According to DFT-PBE, Al2Co3O12Si3 in Ia-3d, no. 230 has an orientation-averaged shear modulus G of 78.2 GPa, a polycrystalline Young's modulus E of 202 GPa, a Poisson coefficient ν in the isotropic approximation of 0.289, a second-order elastic constant C11 of 267 GPa, a second-order elastic constant C12 of 105 GPa and a second-order elastic constant C13 of 105 GPa.

According to PBE+D3, K2O5Si2 in Cc, no. 9 has a formation enthalpy of -2.58 eV atom⁻¹. When it is measured, the formation enthalpy is -2508.7 kJ/mol (monoclinic, 298 K).

According to r2SCAN0, 3R-CuLaO2 has a formation enthalpy of -2.59 eV atom⁻¹.

At the optB86b-vdW level, full-Heusler HfInPd2 shows a formation enthalpy of -0.70 eV atom⁻¹.

According to B3LYP, NbNi3 in Pmmn has a volume of 12.4 Å^3/atom. In experiments on it, the volume is 12.32 Å³/atom (diffraction).

At the BEEF-vdW level, spinel-type C4HgK2N4 shows a second-order elastic constant C33 of 20.6 GPa, a second-order elastic constant C44 of 2.0 GPa and a second-order elastic constant C66 of 2.0 GPa.

According to vdW-DF-cx, B4Mg in Pnma, no. 62 has a volume of 8.9 Å^3/atom. In the lab, it shows a volume of 9.04 Å³/atom (diffraction).

At the DD-r2SCANH with spin-orbit coupling level, Al4BaSe7 in Pc, no. 7 (on the r2SCAN+rVV10 structure) shows a calculated direct band gap of 3.95 eV.